First-principles data

formula, symmetry, system, method, volume [Å³ per atom], observed
Co2Pd3Si10, I4/mmm, -1.6% biaxial strain in the (001) plane, DFT (PBEsol), 14.2, -
Co-Pd-Pt-Ni compound Co2PdPtNi2, P3m1, [0001] axis strained uniaxially by -1.6%, SevenNet-0 (machine-learned potential), 12.6, -
scandium tantalum bismuth chloride (ScTaBi2Cl2), P2/m, -, rev-vdW-DF2, 25.4, -
ordered Sn0.25Ge0.625Si0.125, I-42m, -, DFT (PBEsol), 25.2, -
indium copper oxide (InCu7O4), C2/m, [001] axis strained uniaxially by -1%, MACE-MPA-0+D3(BJ) (machine-learned potential), 13.7, -
lead tin oxide (PbSnO2), Pma2, -, DFT (LDA), 17.5, -
scandium aluminum nitride (Sc5Al2N7), C2/m, -, DFT (PBE), 10.7, -
TlAsGe2N4, I-4, -, DFT (PBEsol), 13.8, -
aluminum tantalum selenide (AlTaSe4), P-6m2, -, rev-vdW-DF2, 22.1, -
chromium aluminum boride (Cr3AlB4), Pmmm, -, SevenNet-l3i5 (machine-learned potential), 8.7, volume 8.83 Å³/atom (diffraction)
GeSb2Se2Te2, I-4m2, under 1 GPa, DFT (r2SCAN), 27.9, -
lithium tungsten fluoride (Li3WF6), Fm-3m, -, DFT (PBEsol), 12.2, -
Mg2Hg4S5Se, P3m1, -, MACE-MPA-0 (machine-learned potential), 26.5, -
Ga3NPAs, Cm, -, DFT (PBEsol), 17.5, -
chalcopyrite CuInSe2, -, [001] axis strained uniaxially by -1%, MACE-MPA-0+D3(BJ) (machine-learned potential), 24.4, unstrained CuInSe2 (I-42d): volume 24.29 Å³/atom (diffraction)
Ti2TaNbSi8, Pm, -, DFT (r2SCAN), 14.5, -